DFT results

L12 Fe3Pt in Pm-3m / MACE-MPA-0 (machine-learned potential) / cell volume per atom 13.1 Å3/atom [lab value: volume = 14.49 Å³/atom (diffraction)]
InAgAu2 in Pmm2, no. 25 / DFT (PBEsol) / cell volume per atom 18.0 Å3/atom
MoRh in R-3m / PET-OMat-S (machine-learned potential) / cell volume per atom 14.8 Å3/atom
InAl3P4 in P-43m, no. 215 / GFN1-xTB (tight binding) / cell volume per atom 22.6 Å3/atom
NbCrCN in P3m1 / r2SCAN meta-GGA / cell volume per atom 9.8 Å3/atom
SnTiCa2O6 in P4/mmm, no. 123 / rigid-ion Morse (force field) / cell volume per atom 12.2 Å3/atom
ZrMgLi2O4 in I-4m2, no. 119, +1.6% uniaxial strain along [001] / rigid-ion Morse (force field) / cell volume per atom 10.0 Å3/atom
ZnMgO2 in P3m1, no. 156 / r2SCAN meta-GGA / cell volume per atom 11.8 Å3/atom
Ga4N3P in P3m1, no. 156, -1.5% biaxial strain in the (10-10) plane / GFN1-xTB (tight binding) / cell volume per atom 15.3 Å3/atom
WSiC2 in P6_3mc, no. 186 / DFT (PBE) / cell volume per atom 11.8 Å3/atom
orthorhombic barium hydride / PET-OMAD-S (machine-learned potential) / cell volume per atom 17.7 Å3/atom [lab value: volume = 18.54 Å³/atom (diffraction)]
ZnAl2P2I2 in C2, +1% biaxial strain in the (001) plane / DFT (PBE) / cell volume per atom 28.9 Å3/atom
CrRu2Si in Fm-3m / PET-OMat-S (machine-learned potential) (remark: not the ground state) / cell volume per atom 12.9 Å3/atom
Bi2SbSe3 in P3m1 / DFT-LDA / cell volume per atom 27.6 Å3/atom
GaAlCu2S4 in I-4, no. 82, -2% biaxial strain in the (001) plane / PET-OMAD-S (machine-learned potential) / cell volume per atom 17.9 Å3/atom
Ba2SrO3 in P-3m1 / DFT (PBE) / cell volume per atom 20.6 Å3/atom